Calculated properties

We ran r²SCAN on BaAcScZrO6 in P1, triclinic and found that its ε(0) is 33.6.

When LiAl2Ti2NbO10 in Amm2, orthorhombic is calculated with r²SCAN, the ε(0) is 17.4.

We ran r2SCAN0 on K2Hf3O6(O2) in Pmmn and found that its ε(0) is 9.0.

We ran r²SCAN on BeTiGeO5 in Pnma, orthorhombic and found that its ε(0) is 22.1.

We ran r²SCAN on SmAcBe2O5 in C2 and found that its ε(0) is 33.1.

When K2NiF4-type strontium orthotitanate is calculated with r²SCAN, the ε(0) is 59.7. Experimentally, it has a static permittivity of 42 (polycrystal, microwave dielectric measurement).

We ran PBEsol+U on Mn2TiO6 in P1, triclinic and found that its ε(0) is 26.9.

When aluminum titanate in Pnma, orthorhombic is calculated with r²SCAN, the ε(0) is 12.7.

We ran r2SCAN+U+rVV10, with HSE06's ε∞ on Cu(BF4)F in C2/c and found that its ε(0) is 4.1.

When rhombohedral BiFeO3 in R3c is calculated with r2SCAN+U, with HSE06's ε∞, the ε(0) is 42.3. In the lab, it shows a static permittivity of 40 (300 K, at 9.4 GHz).

We ran r2SCANh on Cd2SnSiP4 in I-4, tetragonal and found that its ε(0) is 12.1.

When CaAu2O4 in I41/a, tetragonal is calculated with r2SCANh, the ε(0) is 9.9.

When wurtzite boron nitride is calculated with r²SCAN, the ε(0) is 6.9. Experiment gives BN (phase not stated) a static permittivity of 4.1 (ceramic, at 1 MHz).

When langbeinite sulfate of potash magnesia is calculated with HSE, the ε(0) is 7.2.

When Sc(C2H3O3N2)(OH)F in Cc, monoclinic is calculated with HSE, the ε(0) is 6.4.

We ran r2SCAN+rVV10 on Pb3SbF9 in P4/nmm and found that its ε(0) is 31.7.